Computed values

| Formula | Symmetry | System | Method | Volume [Å³ per atom] | experiment |
|---|---|---|---|---|---|
| Ga2SeS | P-3m1, #164 | - | vdW-DF3-opt2 | 23 | - |
| GaZnCdAgS4 | I-4, #82 | - | r2SCAN+rVV10 | 22 | - |
| Ti2Ge | P63/mmc, #194 | - | DFT-r2SCAN | 16 | - |
| Ga2CdSiAs4 | I-42m, #121 | - | HSE06+D3 | 23 | - |
| Sn3CuSr2 | Fmmm, #69 | - | DFT-r2SCAN | 30 | - |
| AlBa3O | Pm-3m, #221 | - | DFT-r2SCAN | 33 | - |
| ZnTe | F-43m, #216 | no spin | r2SCAN+rVV10 | 28 | ZnTe (F-43m): volume 28.08 Å³/atom (diffraction) |
| V16CuSi7O56 | R-3, #148 | - | DFT-r2SCAN | 14 | - |
| FeZnGe2O6 | C2/c, #15 | - | r2SCAN+U | 11 | - |
| CaBa3O4 | Amm2, #38 | - | DFT-r2SCAN | 20 | - |
| BeZnGe2N4 | Pc, #7 | - | r2SCAN+rVV10 | 10 | - |
| Al6Ru5Ni | Immm, #71 | - | DFT-r2SCAN | 13 | - |
| SnCu2Te3 | Imm2, #44 | - | r2SCAN+rVV10 | 28 | - |
| CoYGe | Pnma, #62 | - | DFT-r2SCAN | 18 | - |
| CoSi15(CN2)8N16 | P1 | - | DFT-r2SCAN | 13 | - |
| Zn2Na2Se3 | C2/c, #15 | - | DFT-r2SCAN | 23 | - |
| SnRb2Te5 | I4/mcm, #140 | - | r2SCAN+rVV10 | 37 | - |
| Ho2Te3 | Fddd | - | r2SCAN+rVV10 | 34 | - |
| Bi2WLu6 | P-62m, #189 | - | DFT-r2SCAN | 27 | - |
| Pd5ZrTe | P4/mmm, #123 | - | DFT-r2SCAN | 18 | - |
| MgSiO3 | C2/c, #15 | - | DFT-r2SCAN | 12 | MgSiO3 (Pbca): volume 10.42 Å³/atom (diffraction) |
| TiAg2Tl2S4 | P42/mcm, #132 | - | r2SCAN+rVV10 | 25 | - |
| Li2NiW2O8 | P-1 | - | r2SCAN+U | 10 | volume 10.34 Å³/atom (diffraction) |
| In5CuTe8 | C2, #5 | - | DFT-r2SCAN | 35 | - |
| Rh2CsAs2 | I4/mmm, #139 | - | DFT-r2SCAN | 24 | - |
| CdGeO3 ilmenite | R-3 | - | optB86b-vdW | 12 | CdGeO3 (C2/c): volume 13.41 Å³/atom (diffraction) |
| BiLa6S4 | Cmcm, #63 | - | r2SCAN+rVV10 | 28 | - |
| Fe2GeO5 | P-1, #2 | - | DFT-r2SCAN | 11 | - |
| Ga5Ru6Nb | Cmmm, #65 | - | DFT-r2SCAN | 14 | - |
| Ir4LaGe6 | I-42m, #121 | - | DFT-r2SCAN | 18 | - |
| Zn3AuBa2 | Cm, #8 | - | DFT-r2SCAN | 26 | - |
| Nb4Ti3Ra2O18 | P21/c, #14 | - | DFT-r2SCAN | 13 | - |